DFT (PBEsol) gives tetragonal ordered NaIn0.5Al0.5S2 (I-4, #82) an atomic volume of 24 A^3/atom.
PET-MAD-S 1.6 (machine-learned potential) gives Sc2AuGa3 (P3m1) an atomic volume of 18 A^3/atom.
SevenNet-0 (machine-learned potential) predicts that orthorhombic IrCuAl2 (Cmme, #67) (at 3 GPa) has an atomic volume of 13 A^3/atom.
DFT (PBEsol) gives orthorhombic Lu2NiIrAl4 (Amm2, #38) (+3% biaxial strain in the (010) plane) an atomic volume of 18 A^3/atom.
HSE06+D3 gives C5H5Cl3Zr (P21/m) (at 1.5 GPa) an atomic volume of 14 A^3/atom.
r2SCAN meta-GGA gives Ca3WO6 (P21/c) (+0.5% biaxial strain in the (100) plane) an atomic volume of 13 A^3/atom. In the lab, unstrained Ca3WO6 (P21/c) shows a volume of 12.91 Å³/atom (diffraction).
rev-vdW-DF2 gives HfSSe (P63mc) an atomic volume of 24 A^3/atom.
DFT (PBEsol) predicts that orthorhombic B3AlP3As (Pmm2, #25) has an atomic volume of 14 A^3/atom.
r2SCAN meta-GGA predicts that Co3Ag3Cu (Cm) has an atomic volume of 14 A^3/atom.
r²SCAN+rVV10 gives hexagonal V3Se2Te4 (P-6m2, #187) an atomic volume of 25 A^3/atom.
r²SCAN+rVV10 predicts that Hf6CrSn2 (P-62m) (+3.6% biaxial strain in the (10-10) plane) has an atomic volume of 21 A^3/atom.
DFT (PBEsol) predicts that trigonal Al3As2Sb (P-3m1, #164) has an atomic volume of 20 A^3/atom.
PET-OMat-S (machine-learned potential) gives MgCd3S3Te (P3m1) an atomic volume of 28 A^3/atom.
r2SCAN meta-GGA gives cubic RbKZnS (F-43m, #216) an atomic volume of 30 A^3/atom.
GFN1-xTB (tight binding) gives tetragonal ordered PbS0.25Se0.25Te0.5 (P4mm, #99) an atomic volume of 27 A^3/atom.
SevenNet-l3i5 (machine-learned potential) predicts that tetragonal ordered CoNiGe0.5Si0.5 (P4mm, #99) has an atomic volume of 12 A^3/atom.
MACE-MPA-0 (machine-learned potential) gives KAg2PO4 (I-42m) an atomic volume of 15 A^3/atom.
r²SCAN+rVV10 predicts that monoclinic C5FeO5 (C2/c, #15) (at 1 GPa) has an atomic volume of 14 A^3/atom. In experiments on C5FeO5 (C2/c) at ambient pressure, the volume is 16.01 Å³/atom (diffraction).
PET-OMAD-S (machine-learned potential) predicts that CrB-type NbB (+2% uniaxial strain along [100]) has an atomic volume of 11 A^3/atom. In experiments on unstrained NbB (Cmcm), the volume is 11.39 Å³/atom (diffraction).
r2SCAN meta-GGA gives cubic Ba2SrIrSe6 (Fm-3m, #225) an atomic volume of 30 A^3/atom.
DFT (PBEsol) predicts that rhombohedral SrCu (R-3m, #166) (+0.75% biaxial strain in the (0001) plane) has an atomic volume of 30 A^3/atom.
OFR2 predicts that tetragonal PbVO3 (P4/mmm, #123) has an atomic volume of 11 A^3/atom. As measured, PbVO3 (P4mm) has a volume of 13.53 Å³/atom (300 K, diffraction).
r2SCAN meta-GGA predicts that trigonal CaBi2O6 (P-31m, #162) (-0.5% biaxial strain in the (10-10) plane) has an atomic volume of 15 A^3/atom.
DFT-LDA gives Au2CuSb (P4/mmm) an atomic volume of 17 A^3/atom.